Computed values

At the HISS level, orthorhombic Ba3Ho2P4S16 in Pbcn (on the r2SCAN structure) (remark: 4f levels left out) shows a theoretical smallest direct band-gap energy Eg,dir of 3.88 eV.

In experiments on ZnBr2 (I41/acd), a = 11.434, c = 21.8 Å. According to BLYP, tetragonal ZnBr2 in I4_1/acd (remark: it relaxed far from the starting structure) has a cell length a of 13.864 Å and a unit-cell edge length c of 21.929 Å.

Experiment gives NiSO4 (Cmcm) a volume of 10.68 Å³/atom (diffraction). At the revPBE+D3 level, NiSO4 in Cmcm (remark: D3 may have made this false) shows a V/N of 10.8 Å^3/atom.

As measured, FeS2 (Pa-3) has a refractive index of 2.6 (at 550 nm). According to HSE06+D3, pyrite FeS2 in Pa-3 (remark: of the electrons alone, at long wavelengths) has an index of refraction (n) of 3.15 and a Δn of 0.000.

At the PBEsol level, trirutile MgTa2O6 shows a formation enthalpy of -2.92 eV per atom.

At the DD-r2SCANH with spin-orbit coupling level, triclinic KSbSe2 in P-1 (on the r2SCAN+rVV10 structure) shows a theoretical energy band gap of 2.38 eV.

Measurements on SrZrO3 (Pnma) find a = 4.1 Å (perovskite, on the paper's own axes). According to r2SCANh, orthorhombic perovskite SrZrO3 in Pnma has a cell length a of 5.828 Å, a unit cell dimension b of 8.193 Å and a unit-cell edge length c of 5.783 Å.

In experiments on Ru (P63/mmc), a = 2.699, c = 4.273 Å (hcp). According to r2SCAN+D3, Ru has a cell length a of 2.694 Å and a unit-cell edge length c of 4.249 Å.

When LiIn (Fd-3m) is measured, the bulk modulus is 39 GPa (NaTl type). According to B3LYP, B32 LiIn has a bulk elastic modulus of 32 GPa.

In experiments on NbCo2 (Fd-3m), the formation enthalpy is -13.7 kcal/mol (298 K). At the r2SCANh level, cubic Laves phase NbCo2 shows a formation enthalpy of -0.01 eV per atom.

Experiment gives Pb2O3 (P21/c) a formation enthalpy of -491.7 kJ/mol, or -1.019 eV/atom (298 K). According to B3LYP, Pb2O3 in P21/c has a formation enthalpy of -0.98 eV per atom.

At the r2SCANh level, α-Li2IrO3 in C2/m shows a formation enthalpy of -1.56 eV per atom.

Measurements on YbFeO3 (Pnma) find a saturation moment per atom of 0.009 μB (orthoferrite, in a saturating field, weak ferromagnetic moment of canted antiferromagnet). At the r2SCAN+rVV10 level, orthoferrite YbFeO3 in Pnma (remark: in its own antiferromagnetic order) shows a magnetic moment of 0.00 μB per atom.

At the vdW-DF2 level, Ru2VSi in Fm-3m shows a theoretical energy band gap of 0.00 eV.

At the r2SCAN0 level, orthorhombic BeSiN2 in Pna21 shows a formation enthalpy of -1.45 eV per atom.

As measured, TeO2 (P41212) has a = 4.811, c = 7.613 Å (powder X-ray diffraction). According to PBE+D3, alpha-TeO2 has a cell length a of 4.865 Å and a unit-cell edge length c of 7.536 Å.

According to BLYP, m-GaTe (remark: it relaxed far from the starting structure; the highest of several in any direction) has a zone-centre longitudinal optic mode frequency of 245 cm^-1.

Measurements on W10O29 (P2/m) find a = 12.08, b = 3.782, c = 23.62 Å (polycrystal, powder X-ray diffraction, on the paper's own axes). At the BLYP level, beta-tungsten oxide (W10O29) shows a cell length a of 12.276 Å, a unit cell dimension b of 3.833 Å, a unit-cell edge length c of 24.108 Å and a β of 94.31 °.

In experiments on Nb3Sn (Pm-3n), the bulk modulus is 160 GPa (300 K). At the rVV10 level, cubic Nb3Sn shows a bulk elastic modulus of 161 GPa.

According to SCAN, monoclinic Ca4LaO(BO3)3 in Cm has a formation enthalpy of -3.25 eV per atom.

At the PBE level, tetragonal CaWO4 in I4_1/a shows a theoretical smallest direct band-gap energy Eg,dir of 4.10 eV.

According to RPBE, monoclinic RhSi in P2_1/c has a theoretical energy band gap of 0.00 eV.

At the r2SCAN0 level, mullite-type BiMn2O5 shows a formation enthalpy of -1.72 eV per atom.

According to LAK, orthorhombic Sr2SnS3F2 in Pnma has a theoretical smallest direct band-gap energy Eg,dir of 2.69 eV.

As measured, BaSnO3 (Pm-3m) has a volume of 13.87 Å³/atom (diffraction). At the revPBE+D3 level, cubic BaSnO3 shows a V/N of 14.3 Å^3/atom.

Experimentally, Nb (Im-3m) has a C44 of 28.73 GPa (bcc, single crystal, 300 K). At the optB86b-vdW level, Nb in Im-3m shows an elastic modulus C33 of 254 GPa, an elastic modulus C44 of 13.7 GPa and an elastic modulus C66 of 13.7 GPa.

Measurements on Ni4B3 (Pnma) find a formation enthalpy of -179.1 kJ/mol (orthorhombic, 298 K). At the PBE level, Ni4B3 in Pnma shows a formation enthalpy of -0.28 eV per atom.

In experiments on GeO2 (P3121), the volume is 13.53 Å³/atom (diffraction). According to BLYP, alpha-quartz GeO2 has a V/N of 15.0 Å^3/atom.

At the vdW-DF-cx level, monoclinic Na2Ti3O7 in P2_1/m shows a cell length a of 8.588 Å, a unit cell dimension b of 3.797 Å, a unit-cell edge length c of 9.111 Å and a β of 101.81 °.

Measurements on GdScO3 (Pnma) find a static permittivity of 23.8 (capacitance at room temperature). According to PBEsol, orthorhombic GdScO3 has a low-frequency dielectric constant of 28.3.

As measured, MnSO4 (Cmcm) has a volume of 12.09 Å³/atom (diffraction). According to r2SCANh, alpha-MnSO4 has a V/N of 12.0 Å^3/atom.

Experimentally, AlI3 (P21/c) has a formation enthalpy of -75.2 kcal/mol, or -0.815 eV/atom (298 K). At the PBEsol level, monoclinic AlI3 in P2_1/c shows a formation enthalpy of -0.60 eV per atom.